formula  symmetry  system  functional  remark  result  experimental value
GdFeO3-type BaZrS₃  -  under biaxial strain of +3% in the (100) plane  DFT (r2SCAN)  -  lowest zone-center optical phonon frequency (negative if imaginary) 41.72 cm^-1  -
Ru₃Co₂Ni₃  P-4m2  -  PET-OMat-S (machine-learned potential)  -  lowest zone-center optical phonon frequency (negative if imaginary) 126.9 cm^-1  -
SnSi₅  P-6m2  -  MACE-MPA-0 (machine-learned potential)  -  formation enthalpy 0.1 eV atom⁻¹  -
InN  -  under biaxial strain of -2% in the (10-10) plane  DFT-PBE  -  strain-induced change in total energy 8.598 meV/atom; average in-plane stress (tensile positive) -4.225 GPa  -
GaAlAsSb  P3m1  -  SCAN  -  volume per atom 26 Å^3/atom  -
Sm₂NiSe₄  Fd-3m  -  DFT-PBE  -  formation enthalpy -1.5 eV atom⁻¹  -
Si₃Ge₅  P-43m  +1% (001) biaxial strain, out-of-plane dimension fixed  GFN1-xTB (tight binding)  without LO-TO splitting  ω_max(Γ) 314 cm^-1  -
Zn₂CdTe₃  Cmc2₁  -  MACE-MPA-0 (machine-learned potential)  -  B_0 43 GPa  -
Mg₂Cd₂I₅Cl₃  -  two-dimensional crystal  DFT-PBE  -  ionization energy 6.1 eV  -
V₂Ti₂S₇Se  P3m1  -  PBE+D3(BJ)  -  formation enthalpy -1.2 eV atom⁻¹  -
B2 RhAl  Pm-3m  -  DFT (r2SCAN)  -  B_0 215 GPa  -
SbVS₄  P-6m2  -  DFT (LDA)  doubtful  volume per atom 18 Å^3/atom  -
YGa₂N₃  Cm  under 2.5 GPa  HSE06@PBE  -  computed lowest direct bandgap 2.533 eV  -
MgCdNF  P3m1  under biaxial strain of -1.5% in the (0001) plane  PBE+D3  -  computed band gap 0.0 eV  -
BiSbTe₃  P2₁/m  -  PBE+D3(BJ)  -  unit cell dimension a 7.501 angstrom; cell length b 4.327 angstrom; lattice parameter c 10.37 angstrom; density ρ 7.253 g/cm³; mean nearest-neighbour distance 3.033 angstrom; interaxial angle β in the conventional cell 103.9 °  -
K₃Re₂OBr₁₀  I4/mmm  -  LAK  doubtful: it includes the strain energy of another functional's geometry  formation enthalpy -1.3 eV atom⁻¹  -
Ge2Sc2Te5  Cm  -  vdW-DF  -  computed band gap 1.0 eV  -
PtNi₃Ge₂Si₂  Amm2  -  DFT-PBEsol  doubtful: it includes the strain energy of another functional's geometry  formation enthalpy -0.4 eV atom⁻¹  -
Hf₃ZrO₈  C2/m  under biaxial strain of -3% in the (001) plane  GW (G₀W₀@PBE)  -  computed lowest direct bandgap 5.605 eV  -
NbReS₄  P-6m2  under 2 GPa  rev-vdW-DF2  -  volume per atom 18 Å^3/atom  -
GePbCSn  P3m1  -  DFT-PBEsol  -  volume per atom 23 Å^3/atom  -
4H-SiC  -  under 15 GPa  PBE+D3(BJ)  -  volume per atom 10 Å^3/atom  SiC (51-layer polytype, R3m) at ambient pressure: volume 10.34 Å³/atom (diffraction)
Ge₄C  C2/m  -  GFN1-xTB (tight binding)  -  Hill-averaged shear modulus G_H 36.66 GPa; Hill-averaged Young's modulus 96.48 GPa  -
MnCo₂Pd  P4mm  under uniaxial strain of +2% in the [110] direction  PET-OMat-S (machine-learned potential)  -  volume per atom 13 Å^3/atom  -
Au₂WS₄  C2/m  -  rev-vdW-DF2  -  DOS near E_F (about ±0.4 eV) 0.318 states/eV per atom; energy relative to the ordered P-42m structure 91.82 meV/atom  -
Ti₃Ta₂Nb₂N₇  R3m  -  DFT-PBE  -  DOS near E_F (about ±0.4 eV) 0.437 states/eV per atom  -
TiZrO₄  Pc  -  MACE-MPA-0 (machine-learned potential)  -  formation enthalpy -3.3 eV atom⁻¹  TiZrO4 (alloy, Pbcn): formation enthalpy -2024 kJ/mol (298 K, oxide-melt solution calorimetry)
Cs₆NiCdO₂  P-6m2  -  DFT (r2SCAN)  -  largest local spin magnetic moment μ_spin 1.022 μB  -
MgAg₂Sc  Fm-3m  -  DFT-PBE  -  DOS near E_F (about ±0.2 eV) 0.731 states/eV per atom; Fermi velocity averaged over the Fermi surface 4.885 10⁵ m/s; Hill-averaged shear modulus G_H 27.85 GPa; Hill-averaged Young's modulus 74.14 GPa; C11 92.91 GPa; C12 63.39 GPa  -
VZrTiS₆  -  two-dimensional crystal  DFT-PBEsol  -  DOS near E_F (about ±0.2 eV) 0.530 states/eV per atom; electron spin polarization in an energy window around E_F 92.48 %; largest local spin magnetic moment μ_spin 0.917 μB  -
BrF₃  Cmc2₁  [001] axis strained by +3%, remaining dimensions unchanged  r2SCAN+D3(BJ)  doubtful  mean nearest-neighbour distance 1.833 angstrom; shortest Br–neighbor distance in the first coordination shell 1.766 angstrom  -
GaP  -  -  HSEsol  -  computed lowest direct bandgap 2.797 eV  smallest direct gap 2.88 eV (0 K)